Simulation summary

rVV10 run on Ge3SiC2 (space group P3m1), pressurized to 3 GPa finished: calculated band gap = 0.00 eV
hybrid DFT (HSE06) run on Ce3HfO8 (space group P4/mmm) finished: calculated band gap = 3.37 eV
HSE06@PBE run on ilmenite-type NaNbO3 (space group R-3) finished: calculated band gap = 6.14 eV [experiment: NaNbO3 (Pbcm): band gap 3.4 eV (approximate typical value)]
DFT-PBEsol run on intermetallic W4Mo3 (space group Fmm2), +1% strain applied along the [010] axis finished: calculated band gap = 0.00 eV
LDA (VWN) run on D023 HfAl3 finished: calculated band gap = 0.00 eV [experiment: band gap 0 eV (metallic, no gap)]
DFT (LDA) run on manganese tin nitride (Mn3SnN) (space group R-3m), pressurized to 4 GPa finished: calculated band gap = 0.00 eV
DFT-PBEsol run on zirconium titanium cobalt silicide (ZrTiCo2Si4) (space group Pm) finished: calculated band gap = 0.00 eV
GW (G0W0@PBE) run on lanthanum scandium oxide (LaScO3) (space group P3m1), pressurized to 4.5 GPa finished: calculated band gap = 5.44 eV [experiment: LaScO3 (Pnma) at ambient pressure: band gap 6.0 eV (onset of optical conductivity)]
DFT-PBE run on indium gallium aluminum oxide (InGa2AlO6) (space group Cm) finished: calculated band gap = 2.28 eV
hybrid DFT (HSE06) run on HfSSe, sheet finished: calculated band gap = 1.43 eV
HSEsol run on Na2Si2O5 (space group P4/mmm) finished: calculated band gap = 2.79 eV
HSE06@PBE run on hafnium tin oxide (Hf3SnO8) (space group Pmm2) finished: calculated band gap = 4.22 eV
AM05 run on cubic perovskite CsSnI3 finished: calculated band gap = 0.20 eV
HSE06@PBE run on Ga3AlN4 (space group Pm), -1.5% biaxial strain in the (001) plane finished: calculated band gap = 3.85 eV [experiment: Ga3AlN4 (alloy, P63mc): band gap 3.95 eV (film, 106 nm, 300 K, spectroscopic ellipsometry)]
DFT-PBEsol run on β-Zr finished: calculated band gap = 0.00 eV [experiment: band gap 0 eV (β (bcc), metallic, no gap)]
DFT-PBEsol run on InAl2N3 (space group Cm), +3% biaxial strain in the (010) plane, other dimensions held finished: calculated band gap = 1.22 eV
HSE06@PBE run on Li8SiGeO8 (space group Amm2), +1.6% uniaxial strain along [010] finished: calculated band gap = 6.38 eV
DFT-PBE run on Mg2ZnO3 (space group P-3m1) finished: calculated band gap = 2.89 eV
r2SCAN+D3(BJ) run on NbMo2S3Se3 (space group P3m1), +0.75% biaxial strain in the (0001) plane finished: calculated band gap = 0.00 eV
MS2 run on barium bismuth niobium oxide (Ba2BiNbO6) (space group Pmm2) finished: calculated band gap = 1.42 eV [experiment: Ba2BiNbO6 (double perovskite, R-3): band gap 2.8 eV (film, 300 K, UV-vis-NIR absorption)]
PBE0@PBE run on tin tungsten oxide (SnWO5) (space group Pm), +2.25% (010) biaxial strain, out-of-plane dimension fixed finished: calculated band gap = 3.40 eV
DFT-PBEsol run on Bi2Sb (space group C2/m), -1% uniaxial strain along [001] finished: calculated band gap = 0.00 eV
revTPSS run on potassium tantalum niobium oxide (K2TaNbO6) (space group Amm2) finished: calculated band gap = 2.13 eV [experiment: KTa0.5Nb0.5O3 (alloy): band gap 3.6 eV]
PW91 run on Pb2GeSn (space group P3m1) finished: calculated band gap = 0.00 eV
hybrid DFT (HSE06) run on ZrVCN (space group P4/mmm) (remark: doubtful) finished: calculated band gap = 0.00 eV
DFT-PBE run on BaSrHfTiO6 (space group Cm), -1% strain applied along the [001] axis finished: calculated band gap = 2.41 eV
HSE06@PBE run on PbHfO2S (space group P4/mmm), at 5 GPa finished: calculated band gap = 1.91 eV
DFT-PBE run on intermetallic Re2HgGa (space group P4/mmm) finished: calculated band gap = 0.00 eV
rev-vdW-DF2 run on tantalum carbide (TaC) (space group P3m1), pressurized to 4 GPa finished: calculated band gap = 0.00 eV
DFT-PBEsol run on MgIn2H8 (space group P-3m1) finished: calculated band gap = 2.80 eV
DFT-PBEsol run on SnZnSeTe (space group P3m1) finished: calculated band gap = 0.20 eV
DFT-PBEsol run on lithium iron nickel oxide (Li4Fe3NiO8) (space group R-3m), biaxially strained by -2.4% in the (0001) plane finished: calculated band gap = 0.00 eV